Computed values

ScInO3 (R3c, No. 161); DFT-HSE06; calculated smallest direct gap: 4.450 eV
PtPdSe2S2 (P21, No. 4), uniaxial [100] strain of +3%; DFT-HSE06; calculated smallest direct gap: 1.551 eV
GaN (P63/mmc, No. 194); HSE06@PBE; calculated smallest direct gap: 2.718 eV [lab value: GaN (wurtzite, P63mc): band gap 3.4 eV (optical)]
B2NAs (Cmm2); HSE06@PBE; calculated smallest direct gap: 1.121 eV
orthorhombic SnSe (Pnma, No. 62), biaxially strained by -1.6% in the (100) plane; PBE0@PBE; calculated smallest direct gap: 1.562 eV [lab value: unstrained SnSe (orthorhombic, Pnma): smallest direct gap 1.2 eV (300 K)]
Al3B5N8 (Pmm2, No. 25); HSE06@PBE; calculated smallest direct gap: 4.306 eV
HfSSe (P3m1); PBE0@PBE; calculated smallest direct gap: 3.198 eV
2H-WSSe; HSE06@PBE; calculated smallest direct gap: 2.137 eV [lab value: WSSe (alloy, P63/mmc): optical gap 1.77 eV (1 layer, micro-photoluminescence peak)]
ScGe2NbO6 (Amm2, No. 38), biaxially strained by -3% in the (001) plane; GW (G0W0@PBE); calculated smallest direct gap: 4.687 eV
Pb2SbI (P3m1, No. 156); B3PW91; calculated smallest direct gap: 1.132 eV
CaMg2Bi2 (P-3m1, No. 164); DFT-PBEsol; calculated smallest direct gap: 0.581 eV
Ca3ZnO4 (Imm2, No. 44); HSE06@PBE; calculated smallest direct gap: 3.749 eV